Simulation summary

cubic Ba₂RuZnO₆ (space group Fm-3m)
functional: optB86b-vdW
remark: not the ground state
density of states within about 0.2 eV of the Fermi level: 0.525 states/eV per atom
spin polarisation near the Fermi level: 88.72 %
largest spin moment on one atom: 1.209 μB

monoclinic InBiO₄ (space group P2/c), (001) plane strained biaxially by +3%, remaining dimensions unchanged
functional: PET-OMAD-S (machine-learned potential)
energy relative to the unstrained cell: 20.61 meV/atom
mean in-plane stress, positive in tension: 7.736 GPa

SrSnSeO6 (space group P312)
functional: HSE06
calculated band gap: 4.21 eV

paramontroseite vanadium dioxide, biaxial ε∥ = +1%, (001) plane
functional: MACE-MPA-0 (machine-learned potential)
remark: doubtful: it relaxed to a cell whose proportions differ from the given one's by over 8%
volume: 11.5 Å³/atom
expt.: unstrained VO2 (Pnma): volume 11.21 Å³/atom (diffraction)

CoAl (space group P213)
functional: PBEsol
volume: 11.7 Å³/atom

trigonal Ge₂Si₃C₃ (space group P3m1)
functional: r2SCAN
remark: without LO-TO splitting
highest zone-center phonon: 809 cm-1

tetragonal ordered In₀.₅Al₀.₅Au (space group P4/mmm)
functional: PBEsol
volume: 18.1 Å³/atom

monoclinic Ga₂SSe₂ (space group Cc)
functional: r2SCAN
calculated smallest direct gap: 2.039 eV

orthorhombic MgCd₂Se₃ (space group Cmc2₁), biaxial ε∥ = -2%, (001) plane
functional: HSE06
remark: without LO-TO splitting
highest zone-center phonon: 288 cm-1

tetragonal ordered In₀.₂₅Ga₀.₂₅Al₀.₅N (space group I-42m), biaxial ε∥ = -2.4%, (001) plane
functional: GW (G0W0 from r2SCAN)
calculated smallest direct gap: 3.391 eV

orthorhombic NbMo₂ (space group Cmcm), at 4 GPa
functional: HISS+SOC
density of states within about 0.2 eV of the Fermi level: 0.354 states/eV per atom

hexagonal HfZrCSe (space group P6₃mc)
functional: PBEsol
density of states within about 0.2 eV of the Fermi level: 0.182 states/eV per atom
shear modulus (Hill average): 118.3 GPa
Young's modulus (Hill average): 287.8 GPa
elastic constant C11: 299.6 GPa
elastic constant C12: 86.85 GPa
elastic constant C13: 109.0 GPa

berndtite (tin(IV) sulfide) (space group P-3m1), [0001]–[11-20] shear strain: +2.25%
functional: HSE06+D3
mean distance to the nearest neighbour: 2.555 Å
shortest distance from Sn to its first shell of neighbours: 2.555 Å
longest distance from Sn to its first shell of neighbours: 2.559 Å

trigonal InGaAlAs₃ (space group P3m1), ε = +3% along [0001], all other strain components zero
functional: PET-MAD-S 1.6+D3(BJ) (machine-learned potential)
energy relative to the unstrained cell: 8.522 meV/atom
uniaxial stress, positive in tension: 3.708 GPa

trigonal In₂GaAl₃Sb₆ (space group P31m)
functional: PBEsol
remark: without LO-TO splitting
highest zone-center phonon: 306 cm-1

monoclinic Mn₃HgTe₄ (space group Pm)
functional: r2SCAN+rVV10
remark: not the ground state
magnetic moment: 1.88 μB/atom

tetragonal rutile stannic oxide
functional: PBEsol
elastic constant C44: 88.22 GPa
Poisson's ratio (Hill average): 0.301
longitudinal speed of sound in a polycrystal: 6.698 km/s
transverse speed of sound in a polycrystal: 3.571 km/s
elastic Debye temperature: 515.7 K
expt.: C44 103.1 GPa (single crystal, 300 K), Poisson's ratio 0.291 (polycrystal, 293 K), longitudinal speed of sound 7.046 km/s (single crystal, Voigt-Reuss-Hill average of ultrasonic elastic constants), transverse speed of sound 3.75 km/s (polycrystal, ultrasonic), Debye temperature 570 K

orthorhombic Ca₄Ag₃AuP₄ (space group Imm2)
functional: LDA
density of states within about 0.4 eV of the Fermi level: 0.167 states/eV per atom

tetragonal YZnPO (space group P4/nmm)
functional: evGW0@r2SCAN
calculated band gap: 2.12 eV

cubic ZrFeRhGa (space group F-43m), at 6 GPa
functional: HSE06
remark: without LO-TO splitting
highest zone-center phonon: 264 cm-1

monoclinic RhCu₅ (space group P2/m)
functional: r2SCAN+D3(BJ)-ATM
density of states within about 0.4 eV of the Fermi level: 0.522 states/eV per atom

rhombohedral AgBa₂TlI₆ (space group R3), in the KBa₂TlI₆ lattice
functional: PBEsol
mean electronic relative permittivity: 3.865
long-wavelength refractive index (mean over directions): 1.966
birefringence (extraordinary less ordinary index): -0.033

cubic MgZrIrIn (space group F-43m), +3% axial strain in the [110] direction
functional: HSE06
calculated smallest direct gap: 1.805 eV

monoclinic ordered MgS₀.₂₅Te₀.₅Se₀.₂₅ (space group Pm)
functional: HSE06
highest zone-centre vibration of the computed cell: 327.3 cm⁻¹
energy of mixing from Mg4STe3 and Mg4SSe3 in the Amm2 structure: 16.82 meV/atom